Formula	Space group	Case	Functional	Remark	Result	experiment
orthorhombic InGa2PAs2	Imm2, no. 44	-	GW (G0W0 from PBE)	-	theoretical band gap 1.20 eV	-
rutile magnesium fluoride	-	-	PET-OMAD-S+D3(BJ) (machine-learned potential)	-	volume per atom 10.8 Å3/atom	volume = 10.87 Å³/atom (diffraction)
tetragonal CsPbBr2I	P4/mmm, no. 123	uniaxial strain ∥ [110]: -0.8%	PET-MAD-S 1.6 (machine-learned potential)	-	volume per atom 44.7 Å3/atom	-
trigonal Pd3AgAuIn	P3m1, no. 156	lattice fixed to that of Pd3AgCuIn	DFT (LDA)	-	electronic density of states near the Fermi level (within about 0.2 eV) 0.335 states/eV per atom	-
Pb2ZrTiO6	P4mm	-	DFT (LDA)	-	mass density 8.195 g cm⁻³; average nearest-neighbor distance 2.027 Å; cell parameter a 5.593 Å; cell parameter along the c axis 4.206 Å; minimum distance from Pb to any other atom 2.506 Å	-
Be	P63/mmc	+1.6% biaxial strain in the (0001) plane	PET-OMAD-S (machine-learned potential)	without LO-TO splitting	highest-frequency Γ mode without LO–TO splitting 689 1/cm	-
spinel magnesium chromite	-	-	SCAN	not the ground state	volume per atom 10.4 Å3/atom	volume = 10.32 Å³/atom (293 K, diffraction)
GaSb3Te6	-	sheet	DFT-PBEsol	-	theoretical band gap 0.00 eV	-
trigonal ordered Mg0.5Zn0.5O	P3m1, no. 156	-	PBEsol+U	-	energy difference ΔE with respect to the C2/m phase 15.72 meV atom⁻¹	-
trigonal tellurium	P3121, no. 152	shear strain of +0.75% between the [1-100] and [11-20] directions	PET-MAD-S 1.6+D3(BJ) (machine-learned potential)	without LO-TO splitting	highest-frequency Γ mode without LO–TO splitting 136 1/cm	unstrained Te (P3221): highest zone-centre phonon = 141 cm⁻¹ (Raman at room temperature)
rhombohedral CoTi3O7	R-3, no. 148	-	DFT (r2SCAN)	-	largest atomic spin magnetic moment 2.650 μB	-
orthorhombic ordered GaP0.5As0.5	Pmn21, no. 31	-	DFT (r2SCAN)	-	theoretical minimum direct band gap 1.548 eV	GaP0.5As0.5 (alloy, F-43m): smallest direct gap = 2.04 eV (polycrystal, 1e+17 carriers per cm³, 300 K, electroreflectance)